DFT (LDA) predicts that Al2AsSb in R3m has a bulk modulus of 64 GPa.
DFT-PBE gives vacancy-ordered double perovskite rubidium hexachlorohafnate in Fm-3m, #225 a bulk modulus of 10 GPa.
DFT-PBE gives wurtzite magnesium monosulfide a bulk modulus of 55 GPa. In experiments on MgS (Fm-3m), the bulk modulus is 78.9 GPa (powder, high-pressure equation of state).
SevenNet-l3i5 (machine-learned potential) gives orthorhombic In4O4TeSe in Cmmm, #65 a bulk modulus of 75 GPa.
DFT-PBE gives hexagonal trilithium phosphide in P6/mmm, #191 a bulk modulus of 29 GPa. Experiment gives Li3P (hexagonal Na3As-type, P63/mmc) a bulk modulus of 30 GPa (powder, 300 K, XRD pressure-volume data).
DFT-PBEsol gives trigonal CaMg2PBi in P3m1, #156 a bulk modulus of 47 GPa.
optB88-vdW predicts that tetragonal NbTaC2 in P4/mmm, #123 has a bulk modulus of 311 GPa.
r2SCAN+D3(BJ) gives antifluorite dirubidium selenide in Fm-3m, #225 a bulk modulus of 16 GPa.
SevenNet-l3i5 (machine-learned potential) predicts that NiIrGe in P4/nmm has a bulk modulus of 255 GPa.
PET-OMat-S (machine-learned potential) gives monoclinic CuPt2FeO4 in C2/m, #12 (remark: doubtful: it relaxed to a cell whose proportions differ from the given one's by over 8%) a bulk modulus of 152 GPa.
PET-OMat-S (machine-learned potential) predicts that Pd3Ir in C2/c has a bulk modulus of 195 GPa.
DFT-PBEsol gives α-quartz silicon(IV) oxide a bulk modulus of 39 GPa. In the lab, SiO2 (P3221) shows a bulk modulus of 37.4 GPa (quartz).
PET-MAD-S 1.6 (machine-learned potential) predicts that B2 CdAu has a bulk modulus of 100 GPa.
DFT-PBE gives cubic NbMo in Pm-3m, #221 a bulk modulus of 215 GPa.
PET-OMat-S (machine-learned potential) predicts that tetragonal IrCoNiAl3 in P4mm, #99 has a bulk modulus of 183 GPa.
MACE-MPA-0 (machine-learned potential) gives InGa5N5Sb in P3m1 a bulk modulus of 67 GPa.